DFT results

| Formula | Symmetry | Case | expt. | Method | Remark | Result |
|---|---|---|---|---|---|---|
| MgHg2ZnSe4 | I-42m | - | - | SevenNet-l3i5 (machine-learned potential) | - | formation energy -0.6 eV per atom |
| CsCl-type RbI | Pm-3m | - | bulk modulus = 10.1 GPa (CsCl structure, high-pressure phase, equation-of-state fit extrapolated to zero pressure, high-pressure X-ray diffraction) | GGA-PBE | - | bulk modulus 11 GPa |
| FeSbAs | Pmn2_1, no. 31 | -0.5% equibiaxial strain in (001) | - | GGA-PBE | - | volume 18 Å³ per atom |
| In2GaSb3 | P-3m1, no. 164 | - | - | GGA-PBEsol | - | volume 26 Å³ per atom |
| H4MgZnO4 | C2/m | - | - | LDA+U | - | volume 7 Å³ per atom |
| beta-Si3N4 | P6_3/m, no. 176 | - | volume = 10.39 Å³/atom (150 K, diffraction) | GGA-PBEsol | - | volume 11 Å³ per atom |
| TiMo2NiSi4 | Pm | -3% uniaxial strain along [100], other dimensions held | - | SevenNet-0 (machine-learned potential) | doubtful: it relaxed to a cell whose proportions differ from the given one's by over 8% | energy relative to the unstrained cell 10.49 meV/atom; uniaxial stress, positive in tension -8.470 GPa |
| Zr10SiAsSb6 | P-31m, no. 162 | - | - | GGA-PBE | - | density of states within about 0.4 eV of the Fermi level 0.485 states/eV per atom |
| CaSrTi2O6 | P4mm, no. 99 | - | - | PBE+U | doubtful | hole mass (harmonic mean over directions) 1.422 m_e |
| In5N2P2As | I-4m2, no. 119 | +2% equibiaxial strain in (001) | - | GGA-PBEsol | - | strain normal to the (001) plane -2.676 % |
| BaPbTiSnO6 | F-43m, no. 216 | uniaxial strain ε = +2.4% along [001] | - | GGA-PBE | - | density 7.372 g/cm³; mean distance to the nearest neighbour 2.173 Å; shortest distance from O to its first shell of neighbours 1.970 Å; longest distance from O to its first shell of neighbours 2.131 Å; mean transverse strain -0.645 % |
| MgZn3Se4 | P3m1, no. 156 | at the lattice parameters of MgZn3S4 | - | GGA-PBEsol | - | mean electronic relative permittivity 6.566; long-wavelength refractive index (mean over directions) 2.562; birefringence (extraordinary less ordinary index) -0.018 |
| Zr2Nb3CN4 | Immm, no. 71 | -2% equibiaxial strain in (001) | - | GGA-PBE | - | lattice constant a 3.126 Å; lattice constant b 4.390 Å; lattice constant c 16.37 Å; density 7.822 g/cm³; mean distance to the nearest neighbour 2.196 Å; shortest distance from Zr to its first shell of neighbours 2.196 Å |
| BiSb | F-43m | - | - | r2SCAN+rVV10 | doubtful: it includes the strain energy of another functional's geometry | energy relative to the P21/m structure 325.4 meV/atom |
| Ba2RuPbO6 | P4/mmm | - | - | GGA-PBEsol | - | net magnetic moment 0.3 μB per atom |
| WMo3S7Se | P3m1, no. 156 | -1% equibiaxial strain in (0001) | - | GFN1-xTB (tight binding) | doubtful: it relaxed to a cell whose proportions differ from the given one's by over 8% | hole mass (harmonic mean over directions) 0.851 m_e; energy relative to the unstrained cell 2.236 meV/atom; mean in-plane stress, positive in tension -2.036 GPa |